r2SCAN predicts that V_Pt^0 (site 2 of 5) in Mg3ScPt12 intermetallic (P4/mmm) (32 atoms per supercell) has a mean radial displacement of the defect's first coordination shell (positive outward) of -0.023 Å and a maximum atomic displacement in the host lattice of 0.034 Å.
PBEsol gives the (001) facet of palladium indium antimonide (Pd2InSb) (P2_1/c) (thickness t = 6.1 Å) a surface formation energy of 1.18 J m-2.
PBEsol gives the (100) facet of dysprosium nickel germanide (DyNi2Ge2) (I4/mmm) (thickness t = 8.1 Å) an E_vac − EF of 4.20 eV.
r²SCAN+SOC gives the (001) surface of LaVO4 (I41/a) (8.9 Å film) (remark: doubtful: it includes the strain energy of another functional's geometry) a surface formation energy of 0.73 J m-2.
PET-OMAD-S (machine-learned potential) predicts that Mg5HfAg4 intermetallic (P4/mmm) has a polycrystalline shear modulus in the Voigt-Reuss-Hill approximation of 29.42 GPa, a VRH-averaged elastic modulus E of 77.25 GPa, a single-crystal elastic constant C11 of 94.59 GPa, a single-crystal elastic constant C12 of 51.73 GPa, a single-crystal elastic constant C13 of 62.43 GPa and a single-crystal elastic constant C33 of 78.16 GPa.
r2SCAN gives Na_Ca in Ca2Zn3InGa4 intermetallic (C222) (1 of 6 replaced) a substitution energy of 1.46 eV.
PBEsol gives a (11-20) film of LaZrPd2Sb2 (about 9 Å thick (on the ordered crystal's own axes), with Gd for the outermost La) a DOS near EF (about ±0.2 eV) of 0.979 states/eV per atom, a spin polarization around the Fermi energy of -27.10 % and a max. atomic spin moment ms of 6.972 Bohr magnetons.
SG4 gives V_F^0 (site 2 of 2) in francium potassium cadmium fluoride (Fr2KCdF6) (I4/m) (30 atoms per supercell) (remark: doubtful: a label or description may not fit the structure that was computed) a DOS near EF (about ±0.4 eV) of 0.573 states/eV per atom.
r2SCAN gives Ru3Pd3Al2Ga4 (C2/m) a Ga–neighbour distance averaged over the 14 closest atoms of 2.796 Å and an Al–neighbour distance averaged over the 14 closest atoms of 2.790 Å.
PBEsol gives the (111) surface of vacancy-ordered double perovskite Cs2HfBr6 (Fm-3m) (12.4 Å film) an electron affinity of 2.96 eV.
EV93 predicts that Br_Se (site 1 of 2) in Zn3Se2Te (P3m1) (1 of 8 replaced) has a theoretical maximum gap around the Fermi energy of 1.021 eV and a theoretical gap between the highest occupied and lowest unoccupied levels of 0.000 eV.
vdW-DF-cx gives ordered In0.5Ga0.5S (P6_3mc) an effective mass of electrons of 0.17 m_e.
HSE06 gives copper silver bismuth oxide (CuAg3Bi2O8) (P-1) a theoretical energy band gap of 0.00 eV.
r2SCAN predicts that a neutral C-on-N antisite (next to 6 Ti) in Ti2Cr2CN3 (R-3m) (32-atom cell, from the pure elements) has a formation enthalpy of 1.63 eV.
PBEsol gives Sc4Pt3Sn (Pmm2) a DOS near EF (about ±0.4 eV) of 0.681 states/eV per atom.
HISS gives the (11-20) facet of NaBC (P6_3/mmc) (thickness t = 7.0 Å) (remark: doubtful: it includes the strain energy of another functional's geometry) a surface formation energy of 1.54 J m-2.
PBEsol gives the (110) facet of lithium magnesium platinum antimonide (LiMgPtSb) (F-43m) (thickness t = 4.6 Å) an E_vac − EF of 3.60 eV.
N12 predicts that hafnium zirconium titanium nitride (HfZr4TiN6) (P4mm) has a DOS near EF (about ±0.4 eV) of 0.374 states/eV per atom.
HSE06 gives the (11-20) facet of hexagonal TaSi2 (thickness t = 10.3 Å) a theoretical energy band gap of 0.00 eV. In the lab, bulk TaSi2 (P6422) shows a band gap of 0 eV (a metal, no gap).
PBEsol predicts that the (10-10) surface of Ta2Fe3Ga (P63/mmc) (12.5 Å film) has a surface formation energy of 3.33 J m-2.
PBEsol predicts that H_i^0 in USiS (P4/nmm) (24-atom supercell, elemental reference states) has a formation enthalpy of 0.18 eV.
WC predicts that Ta_Zr in Hf2Zr2Al3 intermetallic (P6/mmm) (1 of 12 replaced) has a DOS near EF (about ±0.4 eV) of 0.588 states/eV per atom.
LDA gives hafnium zirconium titanium nitride (Hf4ZrTiN6) (P3) a DOS near EF (about ±0.4 eV) of 0.282 states/eV per atom.
PET-MAD-S 1.6 (machine-learned potential) predicts that Ba2CP2Br2 (C2/m) has a polycrystalline shear modulus in the Voigt-Reuss-Hill approximation of 9.10 GPa, a VRH-averaged elastic modulus E of 24.44 GPa, a highest zone-center phonon frequency of the computed cell of 1316 1/cm, a Voigt-Reuss-Hill Poisson ratio ν_VRH of 0.342, an isotropic aggregate VP of 3.256 km s⁻¹ and a S-wave velocity of the polycrystalline material of 1.594 km s⁻¹.